Simulation summary

formula	space group	case	theory	remark	result	experiment
stannite Cu₂HgSiTe₄	-	-	PBE	doubtful: it includes the strain energy of another functional's geometry	formation energy -0.1 eV per atom	-
MnFe₂CoNi₈	#25	-	PBE	-	lattice constant a 3.539 Å; lattice constant b 3.572 Å; lattice constant c 10.63 Å; density 8.586 g/cm³; mean distance to the nearest neighbour 2.487 Å; shortest distance from Co to its first shell of neighbours 2.452 Å	-
theta-aluminum oxide	-	-2% biaxial strain in the (001) plane	revPBE+D3(BJ)	-	electron effective mass 0.40 electron masses	-
moissanite-6H (silicon carbide)	-	started as P63mc (form 1)	PBEsol	-	energy relative to the P3m1 structure -0.12 meV/atom	-
ZnSnPAs	#25	+0.5% uniaxial strain along [010]	revPBE+D3(BJ)	-	energy relative to the unstrained cell 0.175 meV/atom; uniaxial stress, positive in tension 0.489 GPa	-
YScNb₂O₈	#3	-1.5% biaxial strain in the (001) plane	PBEsol	-	lattice constant a 4.932 Å; lattice constant b 5.317 Å; lattice constant c 5.203 Å; density 5.472 g/cm³; mean distance to the nearest neighbour 1.948 Å; shortest distance from Y to its first shell of neighbours 2.261 Å	-
InGa2NAs2	P3m1	-	r2SCAN	-	density of states within about 0.2 eV of the Fermi level 0.113 states/eV per atom	-
Sm₆CoNiSn	#71	-	PBE	-	volume 27 Å³ per atom	-
VSnAs₂Cl₂	#10	at 0.5 GPa	rVV10	-	lattice constant a 5.596 Å; lattice constant b 3.292 Å; lattice constant c 7.792 Å; density 4.791 g/cm³; mean distance to the nearest neighbour 2.478 Å; shortest distance from As to its first shell of neighbours 2.438 Å	-
Na₃AgO	#221	-	LDA	without LO-TO splitting	highest zone-center phonon 378 cm⁻¹	-
HfZrBr₈	#3	-	LAK	-	calculated smallest direct gap 3.241 eV	-
tetragonal tungsten(VI) oxide	#130	-	PBE	-	volume 14 Å³ per atom	volume = 13.74 Å³/atom (diffraction)